w-BN (P63mc) by rev-vdW-DF2 => V/N 6 Å3/atom; vs experiment: BN (F-43m): volume 5.91 Å³/atom (diffraction)
rock-salt NaCl (Fm-3m) by r²SCAN => V/N 22 Å3/atom; vs experiment: volume 22.19 Å³/atom (diffraction)
InGaAlP3 (P3m1), +1.6% uniaxial strain along [0001] by PET-OMAD-S+D3(BJ) (machine-learned potential) => V/N 22 Å3/atom
MgBNi3 (Pm-3m) by revTPSS => V/N 11 Å3/atom